Calculated properties

Formula, Symmetry, Case, Method, Remark, Result, measured
wurtzite CSi, -, uniaxially strained by +0.8% along [1-100], GFN1-xTB (tight binding), -, volume 11.4 Å³ per atom, unstrained CSi (P63mc): volume 10.34 Å³/atom (diffraction)
rhombohedral HgI4Mg2, "R-3m, rhombohedral", -, r²SCAN+rVV10, without LO-TO splitting, highest zone-center phonon frequency 294 cm⁻¹, -
tetragonal AlIr2Mo, "P4/mmm, tetragonal", -, AM05, -, lowest optical phonon at the zone centre (negative if imaginary) 117.2 cm⁻¹, -
monoclinic GeO8SSe, "Cm, monoclinic", -, rVV10, -, bulk modulus 22 GPa, -
monoclinic ordered Sn0.5Si2.5As4, "Pm, monoclinic", -, r²SCAN+SOC, -, density of states within about 0.4 eV of the Fermi level 0.172 states/eV per atom, -
Ca4TeSI2, P2/m, -, PBEsol, -, volume 28.7 Å³ per atom, -
Ta3Ti2CN4, P3m1, -, PBEsol, without LO-TO splitting, highest zone-center phonon frequency 675 cm⁻¹, -
hexagonal Ni3Sn, "P63/mmc, hexagonal", -, r2SCAN, -, lowest optical phonon at the zone centre (negative if imaginary) 102.4 cm⁻¹, -
orthorhombic As2Ba2Mg, "Cmc21, orthorhombic", -, MACE-MPA-0 (machine-learned potential), -, volume 33.3 Å³ per atom, -
Rh3CuGa2, P-3m1, -, PBEsol, -, elastic constant C33 369.6 GPa; elastic constant C44 79.49 GPa; Poisson's ratio (Hill average) 0.324; longitudinal speed of sound in a polycrystal 5.555 km/s; transverse speed of sound in a polycrystal 2.832 km/s; elastic Debye temperature 401.2 K, -
cubic IrSnV, "F-43m, cubic", -, HSE06, -, calculated band gap 1.27 eV, -
cubic O2Zn, "Pa-3, cubic", +3% equibiaxial strain in (001), AM05, without LO-TO splitting, highest zone-center phonon frequency 855 cm⁻¹, -
PdNiSi2, Pmm2, -, PBEsol, -, resistivity at 300 K 13.1 μΩ cm, -
rhombohedral F6HgPt, "R-3, rhombohedral", -, r2SCAN, -, mean electron effective mass 1.90 electron masses, -
cubic MnNb, "Pm-3m, cubic", -, LAK, -, formation energy 0.25 eV per atom, -
Mg3BN3, P4/mmm, started as P4/mmm, PET-OMat-S (machine-learned potential), without LO-TO splitting, highest zone-center phonon frequency 1721 cm⁻¹, -